Computed values

| Compound | Symmetry | System | Method | Remark | Result | expt. |
|---|---|---|---|---|---|---|
| Sc3InO6 | R3 | - | HSE06 | - | theoretical band gap 5.7 eV | - |
| Al6Pd5 | P-3m1, No. 164 | - | r²SCAN | - | net moment 0.0 μB/atom | - |
| Ag8Hg3Se16Sn4W(010) | P1, No. 1 | - | r2SCAN+rVV10 | perhaps lowered by a distortion | surface energy 0.3 J/m2 | - |
| HfVW(121) | Imma, No. 74 | - | r²SCAN | - | work function 3.9 eV | - |
| MnP-type NiSi | Pnma | dilute Sb solute | r²SCAN | - | heat of solution of Sb 1.35 eV; heat of solution of Sb at saturation 1.35 eV; change of volume by one atom of Sb 10.0 Å³; excess of the heat at saturation over that from the element 0.00 eV | - |
| CuHfIr(013) | Imma, No. 74 | - | r²SCAN | - | work function 4.3 eV | - |
| Rb2Ge2O5 | C2/c | - | HSE06 | - | theoretical band gap 4.7 eV | - |
| CuO48Ru15Y16 | P-1, No. 2 | - | r²SCAN | - | energy of formation -2.4 eV/atom | - |
| tetradymite Bi2STe2 | - | - | HSE06 | - | theoretical band gap 0.8 eV | band gap 0.22 eV (polycrystal, from the Seebeck coefficient against temperature) |
| MgAl2GeN4 | I-42m | - | a hybrid's calculation of manganese's light (HSE06 ΔSCF on r2SCAN+U's structure, scaled to measurement) | - | energy of Mn²⁺'s emission 2.039 eV | - |
| SbSnTa6 | Pm-3, No. 200 | - | r²SCAN | - | bulk modulus 196 GPa | - |
| GeN3P | P21, No. 4 | - | derived from HSE06, and from the study of self-trapping (r2SCAN, with the carrier's self-interaction removed), with any spin-orbit correction | - | theoretical band gap, with any spin-orbit shift, less the depth of the self-trapped hole's level 4.21 eV | - |
| GeS4Sr2 | P21/m, No. 11 | - | r²SCAN | - | shear modulus 15 GPa; Young's modulus 39 GPa | - |
| Ti11B24As | R-3m | - | r²SCAN | - | volume 9 Å³/atom | - |
| SrMg2Sb2 | P-3m1 | (0001) surface | r2SCAN+rVV10 | - | surface energy 0.7 J/m2 | - |
| Zn2GeSiP4 | I-4 | - | HSE06 | - | net moment 0.0 μB/atom | - |